Computed values

Q: What does HSE06 hybrid DFT give for MgGe₂ in R-3m, No. 166?
A: The D(E) averaged from about 0.2 eV below to about 0.2 eV above EF is 0.225 states/eV per atom and the average vF is 8.267 10⁵ m/s.

Task: estimate the rigid-ion Morse (force field) result for ordered Mg₀.₇₅Zn₀.₂₅O in Pm-3m, No. 221 (-3% uniaxial strain parallel to [111]).
Answer: strain energy per atom 7.103 meV per atom and uniaxial stress σ (positive in tension) -7.896 GPa

Task: estimate the GGA-PBEsol result for HgSe in P3₂21, No. 154 (-1.5% uniaxial strain parallel to [1-100]).
Answer: frequency of the lowest Γ-point optical mode (negative values denote imaginary frequencies) 26.63 cm⁻¹

In the lab, TiO2 (phase not stated) shows a formation enthalpy of -218 kcal/mol, or -3.151 eV/atom (298 K).
Q: What does r2SCAN+D3(BJ)-ATM give for TiO₂ in C2/m, No. 12 (remark: doubtful: it includes the strain energy of another functional's geometry)?
A: The E_f is -3.30 eV atom⁻¹.

As measured, TaLiO3 (R3c) has a formation enthalpy of -1416 kJ/mol (rhombohedral, powder, 298 K, oxide melt solution calorimetry with thermochemical cycle).
Q: What does MACE-MPA-0 (machine-learned potential) give for LiNbO3-type TaLiO₃?
A: The E_f is -2.88 eV atom⁻¹.

Task: estimate the HSE06 hybrid DFT result for SnBe₂GeP₄ in I-4, No. 82 (biaxially strained by -1% in the (001) plane).
Answer: frequency of the lowest Γ-point optical mode (negative values denote imaginary frequencies) 121.8 cm⁻¹

Task: estimate the rVV10 result for In₂Y₂Se₅S in Cm, No. 8.
Answer: E_f -1.19 eV atom⁻¹

Q: What does GGA-PBEsol give for YGaAl2N4 in Pmm2 (+3.6% uniaxial strain along [010])?
A: The strain energy per atom is 4.973 meV per atom and the uniaxial stress σ (positive in tension) is 3.366 GPa.

Task: estimate the rVV10 result for VTaHf₂S₄Se₄ in C2/m, No. 12.
Answer: D(E) averaged from about 0.4 eV below to about 0.4 eV above EF 0.404 states/eV per atom, spin polarization around the Fermi energy 57.58 % and highest spin magnetic moment among all atomic sites 1.588 μB

Task: estimate the r2SCAN meta-GGA result for Ag2Sc2SSe3 in C2.
Answer: E_f -1.19 eV atom⁻¹

Q: What does r2SCAN meta-GGA give for SnAu₂MgSe₃Te in Cm, No. 8?
A: The mean bond length between the Au site and its 4 nearest neighbours is 2.707 angstrom.

Task: estimate the HISS result for ordered NbS₀.₇₅Se₁.₂₅ in P3m1, No. 156.
Answer: computed band gap Eg 0.00 eV

Q: What does PET-MAD-S 1.6 (machine-learned potential) give for RuW₂Ta₃ in P3m1, No. 156?
A: The frequency of the lowest Γ-point optical mode (negative values denote imaginary frequencies) is 113.5 cm⁻¹.

Task: estimate the MS0 result for NaCsH₂I₄ in I422, No. 97.
Answer: effective mass of electrons 0.40 m₀

Task: estimate the TASK result for Cu₂TlCsBr₃Cl in P1, No. 1 (biaxially strained by -2.4% in the (001) plane).
Answer: computed band gap Eg 3.36 eV

Task: estimate the r2SCAN meta-GGA result for Sc₃LaO₆ in R-3, No. 148 (remark: without LO-TO splitting).
Answer: highest Γ-point phonon frequency 627 cm⁻¹

Q: What does HSE06 hybrid DFT give for AcSr₂NaTe₂Se₂ in P2/m, No. 10 (+2% uniaxial strain parallel to [010])?
A: The computed band gap Eg is 2.07 eV.

Q: What does DFT-LDA give for In₃Ca in Pm-3m, No. 221?
A: The E_f is -0.43 eV atom⁻¹.

In experiments on Hf3N4 (amorphous), the static permittivity is 30 (film, grown by atomic layer deposition).
Task: estimate the r2SCAN+D3(BJ) result for cubic Hf3N4 in I-43d.
Answer: static dielectric constant 38.8

Task: estimate the GGA-PBEsol result for ZrAgYS₄ in Imma, No. 74.
Answer: effective mass of electrons 0.26 m₀

Q: What does GGA-PBEsol give for MgIrGa in I4mm (+2% biaxial strain in the (001) plane, other dimensions held) (remark: without LO-TO splitting)?
A: The highest Γ-point phonon frequency is 307 cm⁻¹.

Q: What does PET-OMat-S (machine-learned potential) give for TaSiGe in P3₂12, No. 153?
A: The E_f is -0.32 eV atom⁻¹.

Experimentally, MnPd (CuAuI type, P4/mmm) has an ordered moment of 4.4 μB (for Mn, 298 K, neutron diffraction).
Q: What does DFT-LDA give for MnPd in P4/mmm?
A: The D(E) averaged from about 0.4 eV below to about 0.4 eV above EF is 0.604 states/eV per atom and the highest spin magnetic moment among all atomic sites is 3.546 μB.

Task: estimate the HSE06 hybrid DFT result for Ag₂BeGeSe₄ in I-4, No. 82.
Answer: effective mass of electrons 0.16 m₀